NpGaGe [Cc] / r2SCAN (remark: the magnetic order is undecided) / largest atomic moment 3.71 μB / magnetisation 0.72 T / size of the spin polarisation at Fermi level 23 % / lead of parallel spins over the best other order 0.5 meV per magnetic atom
Mg2P2O7·2H2O [C2] / HSE06 / theoretical least direct gap 7.81 eV
VSb [Cmcm], treated as non-magnetic / r2SCAN / theoretical band gap 0.0 eV
beta-FeMoO4 [C2/m] / r2SCAN+U / lesser of the donor's d share of the valence edge and the acceptor's d share of the conduction edge 49 %
LuSeCl [Pmmn] / r2SCAN / density 5.67 g/cm³ / cohesive energy 5.02 eV/atom
HgAlCrS4 [Imma] / r2SCAN / formation energy -0.9 eV/atom
Na2Si3O7·H2O [P21/c] / r2SCAN+rVV10 / formation energy -2.5 eV/atom
CoGa2 [P4/mmm] / r2SCAN / formation energy -0.2 eV/atom
ZrCoGa [Pnma] / PBE / density 7.75 g/cm³ / energy above competing phases 26 meV/atom / cohesive energy 5.15 eV/atom / states at Fermi level 0.71 per eV per atom
PrCoO3 [R-3c] / r2SCAN+U / volume 11 Å³/atom [experiment: PrCoO3 (Pm-3m): volume = 10.80 Å³/atom (diffraction)]
TlSbTe2 [R-3m] / r2SCAN+rVV10 / bulk modulus 35 GPa
CdFe2F6 [C2/m] / PBE / formation energy -2.0 eV/atom